First-principles data

Calculations on ZnCa2O3 (space group No. 71) with MACE-MPA-0 (machine-learned potential) yield a cell volume per atom of 12.8 Å³/atom. Calculations on Ti2CaBaO6 (space group No. 44) ((100)-plane biaxial strain: +2%) with PBEsol yield a directionally averaged hole effective mass (harmonic mean) of 1.380 m_0, an E_strain of 7.928 meV atom⁻¹ and a mean in-plane stress (negative in compression) of 5.234 GPa. Calculations on ZrTiO4 (space group No. 7) with RPBE yield a computed smallest valence-to-conduction band gap at the same k-point of 3.020 eV. When ZrTiO4 (alloy, Pbcn) is measured, the band gap is 3.65 eV (diffuse reflectance at room temperature). Calculations on Ga8In2As5Sb5 (space group No. 8) ((001)-plane biaxial strain: -2%) with PBEsol yield a cell parameter a of 33.89 Å, a b lattice parameter of 4.148 Å, a c-axis length of 7.421 Å, a mass density of 5.647 g/cm^3, a mean distance to the closest neighbouring atom of 2.502 Å and a minimum first-shell distance around As of 2.404 Å. With PBE, we obtain for K2AgNiF6 (space group Fm-3m) a ΔEf of -2.07 eV atom⁻¹. Calculations on AlGaLu2O6 (space group No. 187) with MACE-MPA-0+D3(BJ) (machine-learned potential) yield an isotropic shear modulus μ (Hill approximation) of 80.95 GPa, an E_VRH of 209.8 GPa, an elastic modulus C11 of 248.2 GPa, an elastic modulus C12 of 119.9 GPa, an elastic modulus C13 of 140.9 GPa and an elastic modulus C33 of 245.0 GPa. Calculations on ZrWTi2Si4 (space group Pmm2) with PW91 (remark: doubtful: it includes the strain energy of another functional's geometry) yield a ΔEf of -0.33 eV atom⁻¹. Calculations on NbV3CsO9 (space group No. 31) with r2SCAN yield a maximum local spin moment of 1.100 μ_B. Calculations on FeF2 (space group P42/mnm) with PBE+U yield a computed smallest valence-to-conduction band gap at the same k-point of 3.143 eV. With GFN1-xTB (tight binding), we obtain for In4YN5 (space group No. 87) ((001)-plane biaxial strain: -1.5%) an E_strain of 13.85 meV atom⁻¹ and a mean in-plane stress (negative in compression) of -29.40 GPa. With WC, we obtain for WZrSiN (space group No. 160) a cell volume per atom of 14.1 Å³/atom. Calculations on rock-salt cadmium sulfide (space group No. 225) with BLYP yield a cell volume per atom of 21.9 Å³/atom. In experiments on CdS (F-43m), the volume is 24.81 Å³/atom (diffraction).